CHGNet 0.3.0 (machine-learned potential) gives CaCu5-type LaNi5 (P6/mmm) a volume of 14.2 Å³/atom. In the lab, it shows a volume of 14.42 Å³/atom (diffraction).

PBEsol predicts that rhombohedral ZrNaS2 (R3m, no. 160) (remark: doubtful: it includes the strain energy of another functional's geometry) has a formation energy of -1.56 eV/atom.

vdW-DF-cx predicts that cubic FeTiLa2O6 (Fm-3m, no. 225) has a density of states within about 0.2 eV of the Fermi level of 0.274 states/eV per atom, a spin polarisation near the Fermi level of -99.45 % and a largest spin moment on one atom of 3.527 μB.

PBE gives tetragonal AlScN2 (P4/mmm, no. 123) (ε_biax = +2% in the (110) plane) a volume of 10.5 Å³/atom.

RPBE gives tetragonal Co3Ru3Nb2 (P-4m2, no. 115) (uniaxially strained by +1% along [100], zero transverse strain) a density of states within about 0.2 eV of the Fermi level of 1.088 states/eV per atom.

PBE predicts that rock-salt zirconium nitride (Fm-3m, no. 225) (remark: without LO-TO splitting) has a highest zone-center phonon frequency of 477 cm-1.

PBE gives monoclinic GeSi2O6 (C2, no. 5) (ε_biax = +0.8% in the (100) plane) a calculated smallest direct gap of 4.930 eV.

PBE predicts that wurtzite magnesium oxide (ε_biax = -2% in the (10-10) plane) has a calculated smallest direct gap of 3.439 eV. When unstrained MgO (Fm-3m) is measured, the band gap is 7.8 eV (direct).

optB88-vdW gives BaSrTi2O6 (P4/mmm) (remark: doubtful: the cells may differ in a second way, such as a distortion that only some of them made, so their differences needn't come from the stated change) an energy relative to the Pmm2 order of 5.956 meV/atom.

HSE06@PBE predicts that cubic BeNaAs (F-43m, no. 216) has a calculated smallest direct gap of 2.480 eV.

LDA gives hexagonal Pt5Ca (P6/mmm, no. 191) a density of states within about 0.2 eV of the Fermi level of 0.574 states/eV per atom.

r²SCAN predicts that a sheet of Ga6TeSe2S3 (remark: doubtful) has an ionization energy of 6.26 eV.

PBE+D3(BJ) predicts that trigonal MoSSe (P-3m1, no. 164) (+4.5% [0001] uniaxial strain) has a mean transverse strain of -0.141 %.

rev-vdW-DF2 gives NbReS2Se2 (P-6m2) (-2% uniaxial strain along [1-100]) a volume of 19.7 Å³/atom.

PBEsol gives CrB-type YbSi (Cmcm, no. 63) (remark: doubtful: the average over energy may be far from the value at the Fermi level itself, and can even change the other way) a density of states within about 0.2 eV of the Fermi level of 3.416 states/eV per atom.

PET-MAD-S 1.6 (machine-learned potential) gives trigonal Nb4CN3 (P3m1, no. 156) a lowest optical phonon at the zone centre (negative if imaginary) of 62.04 cm⁻¹.

optB88-vdW gives monoclinic PdPtTeSe3 (Pc, no. 7) (+3% equibiaxial strain in (001), other strain components zero) (remark: doubtful: it relaxed to a cell whose proportions differ from the given one's by over 8%) a calculated band gap of 0.16 eV.

PBE predicts that monoclinic Sb3V3N8 (Pm, no. 6) has a hole mass (harmonic mean over directions) of 0.755 m_e.

optB88-vdW gives hexagonal tungsten trisulfide (WS3) (P6/mmm, no. 191) a density of states within about 0.4 eV of the Fermi level of 0.550 states/eV per atom.

PBE gives hexagonal NbTaC2 (P-6m2, no. 187) (ε_biax = +0.75% in the (0001) plane) a lattice constant a of 3.078 Å, a lattice constant c of 11.48 Å, a density of 10.51 g/cm³, a mean distance to the nearest neighbour of 2.280 Å, a shortest distance from Ta to its first shell of neighbours of 2.277 Å and a longest distance from Ta to its first shell of neighbours of 2.287 Å.

GFN1-xTB (tight binding) predicts that willemite-II silicon nitride (I-43d, no. 220) (at 2 gigapascals) has a volume of 10.3 Å³/atom. Experimentally, Si3N4 (P63/m) at ambient pressure has a volume of 10.42 Å³/atom (diffraction).

PBEsol gives hexagonal MoRu4NbC6 (P-6m2, no. 187) (+4.5% [0001] uniaxial strain) a lattice constant a of 2.860 Å, a lattice constant c of 17.21 Å, a density of 9.060 g/cm³, a mean distance to the nearest neighbour of 2.161 Å, a shortest distance from Ru to its first shell of neighbours of 2.138 Å and a longest distance from Ru to its first shell of neighbours of 2.210 Å.

PBE gives orthorhombic AlNbHfLu (Pmm2, no. 25) a volume of 21.0 Å³/atom.

PBEsol predicts that VC (P-6m2) (+1% biaxial strain in the (0001) plane) has a lattice constant a of 2.834 Å, a lattice constant c of 2.641 Å, a density of 5.693 g/cm³, a mean distance to the nearest neighbour of 2.102 Å, a shortest distance from C to its first shell of neighbours of 2.102 Å and a longest distance from C to its first shell of neighbours of 2.102 Å. Experiment gives unstrained VC (Fm-3m) a density of 5.77 g/cm³ (specific gravity).

PBE predicts that Li5SbO (F-43m) (on the lattice of Li5BiO) has a hole mass (harmonic mean over directions) of 0.222 m_e.

PBE predicts that cubic beryllium oxide (BeO) (F-43m, no. 216) (+1.6% equibiaxial strain in (111), other strain components zero) has a calculated band gap of 6.72 eV. Experiment gives unstrained BeO (wurtzite, P63mc) a band gap of 10.59 eV.

PBE gives In2Al2SbPAs2 (P1) (P1 order with 67% unlike pairs) a mean electron effective mass of 0.05 m_e.

MACE-MPA-0 (machine-learned potential) gives Mo3Fe3Sn2 (Amm2) (+2.4% uniaxial strain along [001]) a volume of 15.7 Å³/atom.

GW (G₀W₀@PBE) predicts that trigonal AlGaN2 (P3m1, no. 156) (ordered P3m1 structure with 17% unlike-atom pairs) has a calculated band gap of 3.72 eV.

LDA gives monoclinic SnPdCu2 (P21/m, no. 11) a calculated band gap of 0.00 eV.

PBEsol predicts that orthorhombic InScLuN3 (Imm2, no. 44) has a mean electron effective mass of 0.38 m_e.

PET-OMat-S (machine-learned potential) predicts that monoclinic PdNiNa4As4 (C2/m, no. 12) has a formation energy of -0.39 eV/atom.